{"compound": "10H-SiC", "space_group": "P3m1", "system": "-3.6% [0001] uniaxial strain", "method": "GFN1-xTB (tight binding)", "cell volume per atom [Å³ per atom]": 11, "experiment": "unstrained SiC (P3m1): volume = 10.34 Å³/atom (diffraction)"}
{"compound": "TaNb2AsO10", "space_group": "P-4", "method": "PBEsol", "ρ [g cm⁻³]": 5.410, "mean nearest-neighbor separation [Å]": 1.780, "length of lattice vector a [Å]": 6.768, "c lattice constant [Å]": 4.031, "As-site bond length averaged over the 4 nearest neighbours [Å]": 1.716}
{"compound": "SnPb5Si2", "space_group": "P3m1", "system": "at a pressure of 6 GPa", "method": "r²SCAN", "cell volume per atom [Å³ per atom]": 31}
{"compound": "La3TiAl2O9", "space_group": "P4/mmm", "method": "LAK", "remark": "doubtful", "net spin moment [μB per atom]": 0.1}
{"compound": "TiSn3O8", "space_group": "Pmmm", "method": "PBE", "computed band gap [eV]": 1.0}
{"compound": "ZrI4", "space_group": "P-43m", "system": "+1% biaxial strain in the (001) plane", "method": "rev-vdW-DF2", "remark": "doubtful", "hole eff. mass (directional harmonic avg.) [m_e]": 1.249}
{"compound": "Pb2FeBiO6", "space_group": "Fm-3m", "method": "PBEsol", "remark": "not the ground state", "max. atomic spin moment ms [μ_B]": 2.342}
{"compound": "Sc2TaVAl2As2", "space_group": "Pm", "system": "at a pressure of 6 GPa", "method": "PBEsol", "length of lattice vector a [Å]": 5.150, "b [Å]": 3.717, "c lattice constant [Å]": 6.662, "ρ [g cm⁻³]": 6.845, "mean nearest-neighbor separation [Å]": 2.547, "shortest bond length from V to its first coordination sphere [Å]": 2.576}